First-principles data

| crystal | symmetry | case | theory | result | observed |
|---|---|---|---|---|---|
| Pb$_3$Si$_5$ | No. 38 | - | DFT (PBEsol) | ρ$_{calc}$ 5.979 g/cc; average distance from each atom to its closest neighbor 2.481 Å | - |
| face-centered cubic Co | - | spins alternating (111) planes | DFT (PBE) | ρ$_{calc}$ 9.537 g/cc; average distance from each atom to its closest neighbor 2.439 Å | Co (fcc, Fm-3m): density 8.8 g/cm³ (298 K) |
| Li$_2$O | No. 224 | - | DFT (PBEsol) | ρ$_{calc}$ 1.401 g/cc; average distance from each atom to its closest neighbor 1.792 Å; lattice parameter a 4.138 Å; mean distance between the lithium site and the 2 closest atoms 1.792 Å | Li2O (Fm-3m): density 2.01 g/cm³ (288 to 293 K) |
| rutile NbO$_2$ | - | - | DFT (PBE) | ρ$_{calc}$ 5.782 g/cc; average distance from each atom to its closest neighbor 2.030 Å; lattice parameter a 4.958 Å; lattice parameter c 2.919 Å; mean distance between the niobium site and the 6 closest atoms 2.060 Å | density 5.9 g/cm³ (rutile type), a = 4.846, c = 3.031 Å (rutile, high-temperature form) |
| Mg$_4$NSbI$_2$ | No. 119 | - | DFT (PBEsol) | ρ$_{calc}$ 4.331 g/cc; average distance from each atom to its closest neighbor 2.509 Å; lattice parameter a 5.555 Å; lattice parameter c 12.09 Å; mean distance between the iodine site and the 4 closest atoms 2.876 Å | - |
| Cd$_3$S$_2$Te | No. 156 | - | DFT-LDA | ρ$_{calc}$ 5.451 g/cc; average distance from each atom to its closest neighbor 2.542 Å; lattice parameter a 4.227 Å; lattice parameter c 10.41 Å; mean distance between the cadmium site and the 4 closest atoms 2.600 Å | - |
| PdS | P63/mmc | - | r2SCAN meta-GGA | ρ$_{calc}$ 7.074 g/cc; average distance from each atom to its closest neighbor 2.533 Å; lattice parameter a 3.604 Å; lattice parameter c 5.778 Å; mean distance between the sulfur site and the 6 closest atoms 2.533 Å | PdS (B34, P42/m): density 6.6 g/cm³ |
| Sc$_2$SiGeO$_7$ | No. 8 | - | DFT (PBEsol) | ρ$_{calc}$ 3.824 g/cc; average distance from each atom to its closest neighbor 1.753 Å; lattice parameter a 6.478 Å; b-axis length 8.613 Å; lattice parameter c 4.823 Å; β angle of the conventional unit cell 102.4 ° | - |
| Sn2SSe | Fd-3m | - | DFT (PBE) | ρ$_{calc}$ 5.495 g/cc; average distance from each atom to its closest neighbor 2.955 Å; lattice parameter a 11.90 Å | - |
| Ba$_2$CuWO$_6$ | No. 139 | - | r2SCAN meta-GGA | ρ$_{calc}$ 7.577 g/cc; average distance from each atom to its closest neighbor 2.108 Å; lattice parameter a 5.552 Å; lattice parameter c 8.787 Å; mean distance between the copper site and the 6 closest atoms 2.151 Å | - |
| HfZr | No. 221 | - | DFT (PBEsol) | ρ$_{calc}$ 10.40 g/cc; average distance from each atom to its closest neighbor 3.035 Å; lattice parameter a 3.505 Å; minimum nearest-neighbour distance for Zr 3.035 Å | - |
| Pd$_8$Ta$_3$Si | No. 187 | - | r2SCAN meta-GGA | ρ$_{calc}$ 12.67 g/cc; average distance from each atom to its closest neighbor 2.613 Å; lattice parameter a 4.459 Å; lattice parameter c 10.82 Å; average first-shell bond length around the Ta site 2.755 Å | - |
| BaGe | Cmcm | - | DFT (PBE) | ρ$_{calc}$ 5.160 g/cc; average distance from each atom to its closest neighbor 3.073 Å; lattice parameter a 5.092 Å; b-axis length 12.21 Å; lattice parameter c 4.345 Å; mean distance between the barium site and the 7 closest atoms 3.511 Å | a = 5.062, b = 11.954, c = 4.301 Å (X-ray diffraction, on the paper's own axes) |
| Ni | No. 227 | at 4.5 GPa | DFT (PBEsol) | ρ$_{calc}$ 9.137 g/cc; average distance from each atom to its closest neighbor 2.374 Å; minimum nearest-neighbour distance for Ni 2.245 Å | Ni (Fm-3m) at ambient pressure: density 8.8 g/cm³ |
| TiSe$_2$ | No. 194 | - | rVV10 | ρ$_{calc}$ 4.969 g/cc; average distance from each atom to its closest neighbor 2.608 Å; lattice parameter a 3.535 Å; lattice parameter c 12.71 Å; mean distance between the titanium site and the 6 closest atoms 2.608 Å | TiSe2 (hexagonal, P-3m1): density 5.26 g/cm³ |
| PbGaSnH | No. 156 | - | DFT (PBE) | ρ$_{calc}$ 7.535 g/cc; lattice parameter a 4.510 Å; lattice parameter c 4.962 Å; mean distance between the lead site and the 3 closest atoms 2.610 Å | - |
| Fe$_2$CoNi | No. 123 | - | DFT (PBEsol) | ρ$_{calc}$ 8.868 g/cc; average distance from each atom to its closest neighbor 2.471 Å; lattice parameter a 2.474 Å; lattice parameter c 7.015 Å; mean distance between the nickel site and the 12 closest atoms 2.481 Å | - |
| B2 CoAl | Pm-3m | +2% biaxial strain in the (001) plane | DFT (PBE) | ρ$_{calc}$ 6.005 g/cc; average distance from each atom to its closest neighbor 2.490 Å; shortest center-to-vertex distance in the Co coordination polyhedron 2.490 Å; d$_{max}$ from Co to its first coordination shell 2.490 Å; ε$_{zz}$ (z normal to the (001) plane) -1.450 % | unstrained CoAl (Pm-3m): density 6.1 g/cm³ |
| ScBN$_2$ | No. 156 | - | DFT (PBE) | ρ$_{calc}$ 3.451 g/cc; average distance from each atom to its closest neighbor 1.731 Å; lattice parameter a 3.023 Å; lattice parameter c 10.19 Å; mean distance between the scandium site and the 4 closest atoms 2.018 Å | - |
| YSc3Ga3N7 | R3m | - | DFT (PBEsol) | ρ$_{calc}$ 5.795 g/cc; average distance from each atom to its closest neighbor 2.197 Å; lattice parameter a 3.153 Å; lattice parameter c 53.00 Å; mean distance between the gallium site and the 6 closest atoms 2.171 Å | - |
| CsCl-type RuAl | - | +2.4% biaxial strain in the (001) plane | r2SCAN meta-GGA | ρ$_{calc}$ 7.806 g/cc; average distance from each atom to its closest neighbor 2.607 Å; shortest center-to-vertex distance in the Ru coordination polyhedron 2.607 Å; d$_{max}$ from Ru to its first coordination shell 2.607 Å; ε$_{zz}$ (z normal to the (001) plane) -2.025 % | unstrained RuAl (B2, Pm-3m): density 7.95 g/cm³ |
| RbScNb$_2$O$_6$ | No. 121 | - | DFT (PBEsol) | ρ$_{calc}$ 5.614 g/cc; average distance from each atom to its closest neighbor 2.113 Å; lattice parameter a 5.523 Å; lattice parameter c 7.994 Å; mean distance between the niobium site and the 6 closest atoms 2.036 Å | - |
| Ce$_2$FeAlO$_6$ | No. 123 | - | DFT (PBE) | ρ$_{calc}$ 6.924 g/cc; average distance from each atom to its closest neighbor 2.045 Å; lattice parameter a 3.798 Å; lattice parameter c 7.632 Å; mean distance between the cerium site and the 12 closest atoms 2.690 Å | - |
| α-BiI | C2/m | started as C2/m (form 2) | PBE+D3(BJ) | ρ$_{calc}$ 7.132 g/cc; average distance from each atom to its closest neighbor 3.088 Å; lattice parameter a 14.37 Å; b-axis length 4.380 Å; lattice parameter c 19.91 Å; β angle of the conventional unit cell 92.66 ° | - |